First-principles data

We ran SevenNet-l3i5 (machine-learned potential) on CaCH2O3Cl (C2/m) and found that its cell volume per atom is 12 Å^3/atom. Experiment gives it a volume of 11.88 Å³/atom (diffraction).

We ran PET-OMat-S (machine-learned potential) on Fe$_2$VTa (P4/mmm) and found that its cell volume per atom is 13 Å^3/atom.

When Ba2MgFe4Si4 (Cmcm) is calculated with GGA-PBE, the cell volume per atom is 19 Å^3/atom.

When AlKO$_2$ (Fd$\bar{3}$m) is calculated with CHGNet 0.3.0 (machine-learned potential), the cell volume per atom is 16 Å^3/atom. In experiments on AlKO2 (Pbca), the volume is 14.35 Å³/atom (diffraction).

When GaIn$_3$Te$_2$S$_2$ (P3m1) (+0.75% (0001) biaxial strain) is calculated with r2SCAN+D3(BJ), the cell volume per atom is 30 Å^3/atom.

When In2MnSnTe4 (I-42m) (+1.6% biaxial strain in the (001) plane) is calculated with MACE-MPA-0 (machine-learned potential), the cell volume per atom is 34 Å^3/atom.

We ran PET-MAD-S 1.6 (machine-learned potential) on WHfO$_5$ (Pc) and found that its cell volume per atom is 14 Å^3/atom.

We ran GGA-PBE on MgCu2-type Zn$_2$Zr and found that its cell volume per atom is 17 Å^3/atom. In the lab, Zn2Zr (Fd-3m) shows a volume of 16.86 Å³/atom (diffraction).

When Cu$_2$SnZnO$_4$ (I4mm) is calculated with rev-vdW-DF2, the cell volume per atom is 15 Å^3/atom.

We ran MACE-MPA-0 (machine-learned potential) on ZrHfSr$_2$O$_6$ (I4/m) (+1.6% (001) biaxial strain) and found that its cell volume per atom is 15 Å^3/atom.

We ran PET-OMAD-S (machine-learned potential) on chalcopyrite GaAgS$_2$ (I$\bar{4}$2d) and found that its cell volume per atom is 21 Å^3/atom. When it is measured, the volume is 21.15 Å³/atom (diffraction).

When AlGa$_2$InO$_6$ (R3) is calculated with DFT-LDA, the cell volume per atom is 10 Å^3/atom.

We ran optB88-vdW on ScNbAs2Cl2 (P-6m2) and found that its cell volume per atom is 21 Å^3/atom.

We ran GGA-PBE on CrB-type CaSi and found that its cell volume per atom is 24 Å^3/atom. In experiments on it, the volume is 24.22 Å³/atom (diffraction).

When NiCo$_2$RuSi$_8$ (Cm) is calculated with SevenNet-0 (machine-learned potential) (remark: doubtful: it relaxed to a cell whose proportions differ from the given one's by over 8%), the cell volume per atom is 13 Å^3/atom.

We ran GGA-PBE on cubic TiBaO$_3$ (Pm$\bar{3}$m) and found that its cell volume per atom is 13 Å^3/atom. As measured, it has a volume of 12.87 Å³/atom (diffraction).